Calculated properties

Calculations on monoclinic ordered Ge0.5Si4.5C [Cm] (+1.5% biaxial strain in the (010) plane) with PET-OMAD-S (machine-learned potential) yield a cell volume per atom of 17 Å³ per atom.
Calculations on a 2D form of ordered InTe0.5Se0.5 with PBEsol yield a CBM effective mass of 0.41 mₑ.
Experiment gives BaTiO3 (P4mm) a formation enthalpy of -1660 kJ/mol (298 K, Barin's thermochemical tables). With MACE-MPA-0+D3(BJ) (machine-learned potential), we obtain for rhombohedral BaTiO3 [R3m] a formation energy of -3.3 eV atom⁻¹.
With PET-OMAD-S (machine-learned potential), we obtain for Li6CuGa [P-6m2] a formation energy of -0.1 eV atom⁻¹.
With PBEsol, we obtain for KSrCO3F [P-6m2] (-1% biaxial strain in the (0001) plane) (remark: doubtful) a mh* (harmonic average over directions) of 1.624 mₑ.
With r²SCAN, we obtain for hexagonal ordered CuSe0.25Te0.75 [P-6m2] an average DOS within approximately ±0.2 eV of the Fermi level of 0.401 states/eV per atom.
Calculations on CsRbSiBrI5 [Imm2] with PBEsol (remark: doubtful: the gap is so narrow that the bands may be crossed or inverted) yield a theoretical min. direct gap of 0.091 eV.
With optB86b-vdW, we obtain for orthorhombic GePbCSn [Pmm2] an average DOS within approximately ±0.2 eV of the Fermi level of 0.351 states/eV per atom and a ⟨vF⟩ of 6.256 10⁵ m/s.
Calculations on BaLaAuSi3 [Amm2] with PBE (remark: doubtful: it includes the strain energy of another functional's geometry) yield a formation energy of -0.6 eV atom⁻¹.
Calculations on monoclinic ordered Hf0.125Ti0.875Si [Pm] (-1.6% uniaxial strain along [100]) with PET-MAD-S 1.6 (machine-learned potential) yield a cell volume per atom of 15 Å³ per atom.
Calculations on ottemannite ditin trisulfide with HSE06 yield a theoretical min. direct gap of 1.165 eV.
In the lab, unstrained SiC (24-layer polytype, R3m) shows a volume of 10.37 Å³/atom (diffraction). With PET-OMAD-S (machine-learned potential), we obtain for 4H-carborundum (-2.4% biaxial strain in the (0001) plane) a cell volume per atom of 10 Å³ per atom.
With SevenNet-l3i5 (machine-learned potential), we obtain for a 2D form of Fe2PbGeI2 a formation energy of 0.1 eV atom⁻¹.
With RPBE, we obtain for trigonal Ba2SrSn3O9 [P-3m1] a cell volume per atom of 15 Å³ per atom.
With r²SCAN, we obtain for trigonal Ga3AlPSb3 [P3m1] an average DOS within approximately ±0.2 eV of the Fermi level of 0.041 states/eV per atom.
With mBJ, we obtain for cubic ordered MgS0.5Se0.5 [F-43m] a theoretical energy gap of 4.1 eV.
As measured, YNbO4 (C2/c) has a volume of 12.22 Å³/atom (diffraction). With MACE-MPA-0 (machine-learned potential), we obtain for tetragonal yttrium orthoniobate [P-4m2] a cell volume per atom of 12 Å³ per atom.
With MACE-MPA-0 (machine-learned potential), we obtain for rock-salt rubidium hydride (-2% biaxial strain in the (001) plane) an elastic strain energy of 2.859 meV per atom and a direction-averaged in-plane stress σip (positive for tension) of -0.916 GPa.
Calculations on trigonal SrSnCO [P3m1] with rev-vdW-DF2 yield a formation energy of -0.8 eV atom⁻¹.
Calculations on orthorhombic Ga4P2AsSb [Pmm2] with PBEsol yield a cell volume per atom of 23 Å³ per atom.
With PBE, we obtain for CdZn5S4Se2 [P3m1] (+0.8% uniaxial strain along [1-100]) a lattice constant a of 3.989 Å, a c lattice constant of 19.53 Å, a ρ of 4.500 g/cm^3, a nearest-neighbor distance averaged over all atoms of 2.389 Å, a d_min(Se–first shell) of 2.460 Å and a longest Se–X distance (X = first-shell neighbor) of 2.665 Å.
Calculations on trigonal RuCoNiSi6 [P3m1] (-0.75% biaxial strain in the (0001) plane) with PBE yield a lattice constant a of 3.810 Å, a c lattice constant of 9.784 Å, a ρ of 5.229 g/cm^3, a nearest-neighbor distance averaged over all atoms of 2.329 Å, a d_min(Ru–first shell) of 2.403 Å and a longest Ru–X distance (X = first-shell neighbor) of 2.540 Å.
With PBE, we obtain for cubic K3Sb [Fm-3m] (at 2 GPa) (remark: doubtful) a mh* (harmonic average over directions) of 0.524 mₑ.
With PBE, we obtain for MgZn4O5 [R-3m] (+2.25% shear strain between [0001] and [11-20]) a mh* (harmonic average over directions) of 1.147 mₑ, an elastic strain energy of 0.916 meV per atom and a shear stress τ of 1.281 GPa.
With PBE, we obtain for ZnMnSeS [P3m1] (-0.8% biaxial strain in the (0001) plane) a cell volume per atom of 23 Å³ per atom.
With HSE06, we obtain for rhombohedral Cd2HfGeO6 [R3] (at 4 GPa) a theoretical min. direct gap of 3.921 eV.
Calculations on tetragonal MnFe6Co [P4/mmm] with TPSS yield a net spin moment of 2.0 μB/atom.
Calculations on rhombohedral Co3GeSnS2 [R-3m] (spins alternating (0001) planes) with PBEsol (remark: doubtful) yield a spin polarization near the Fermi level of 7.88 %.
Calculations on monoclinic AlB5P6 [Cm] (-1.6% uniaxial strain along [100]) with PBE yield a longest P–X distance (X = first-shell neighbor) of 2.255 Å and an average lateral strain of 0.262 %.
When ZnSiO3 (high-pressure P21/c clinopyroxene) is measured, the bulk modulus is 68 GPa (high-pressure phase, K0 referred to zero pressure). With rigid-ion Morse (force field), we obtain for rhombohedral zinc metasilicate [R32] a K0 of 220 GPa.
With PBE, we obtain for trigonal Pb2GeSe3 [P-3m1] (remark: without LO-TO splitting) an ω_max(Γ) of 160 cm^-1.
With PBE, we obtain for rhombohedral YSc2In2N5 [R3m] (-1.5% biaxial strain in the (0001) plane) a CBM effective mass of 0.54 mₑ.